1. strontium bismuth scandium oxide (SrBi2Sc2O7) (space group R32): GGA-PBEsol softest optical mode frequency at q = 0 (negative if unstable) -45.50 1/cm, mean electronic dielectric constant ε∞ 3.876, direction-averaged n(0) 1.969, extraordinary minus ordinary refractive index -0.145
2. full-Heusler VFe2Al: GGA-PBEsol softest optical mode frequency at q = 0 (negative if unstable) 236.8 1/cm
3. PdPt2Bi2 (space group R-3m), -1% biaxial strain in the (0001) plane: SevenNet-0 (machine-learned potential) softest optical mode frequency at q = 0 (negative if unstable) 67.83 1/cm
4. BaSrNBr (space group R3m): vdW-DF softest optical mode frequency at q = 0 (negative if unstable) 71.92 1/cm
5. Ba-Mg-Zn-Ga compound BaMgZn2Ga2 (space group P-3m1): PET-OMat-S (machine-learned potential) softest optical mode frequency at q = 0 (negative if unstable) 44.28 1/cm
6. herzenbergite (tin(II) sulfide): r²SCAN softest optical mode frequency at q = 0 (negative if unstable) 39.14 1/cm, lattice thermal conductivity at 300 K, averaged over x, y and z 2.704 W/m·K, orientation-averaged phonon thermal conductivity at 300 K for isotopically pure material 2.780 W/m·K; vs experimental value: thermal conductivity = 1.918 W/(m K) (polycrystal, 99% dense, 323 K, total conductivity from thermal diffusivity)
7. SrHOI (space group P6_3mc), -2% biaxial strain parallel to (0001): GGA-PBEsol softest optical mode frequency at q = 0 (negative if unstable) 28.03 1/cm, mean electronic dielectric constant ε∞ 3.701, direction-averaged n(0) 1.924, extraordinary minus ordinary refractive index -0.025
8. CaYIr4 (space group F-43m): r²SCAN softest optical mode frequency at q = 0 (negative if unstable) 65.12 1/cm
9. MgZn3Te4 (space group Amm2): GGA-PBEsol softest optical mode frequency at q = 0 (negative if unstable) 11.18 1/cm
10. Ga2Al3P3Sb2 (space group Imm2): r²SCAN softest optical mode frequency at q = 0 (negative if unstable) 64.26 1/cm, lattice thermal conductivity at 300 K, averaged over x, y and z 23.82 W/m·K, orientation-averaged phonon thermal conductivity at 300 K for isotopically pure material 24.26 W/m·K
11. Eu2FeH6 (space group Fm-3m), -1% biaxial strain in the (001) plane: GGA-PBEsol softest optical mode frequency at q = 0 (negative if unstable) 108.8 1/cm
12. Au3Ag2 (space group C2/m), +2.4% biaxial strain in the (001) plane: GGA-PBEsol softest optical mode frequency at q = 0 (negative if unstable) 67.52 1/cm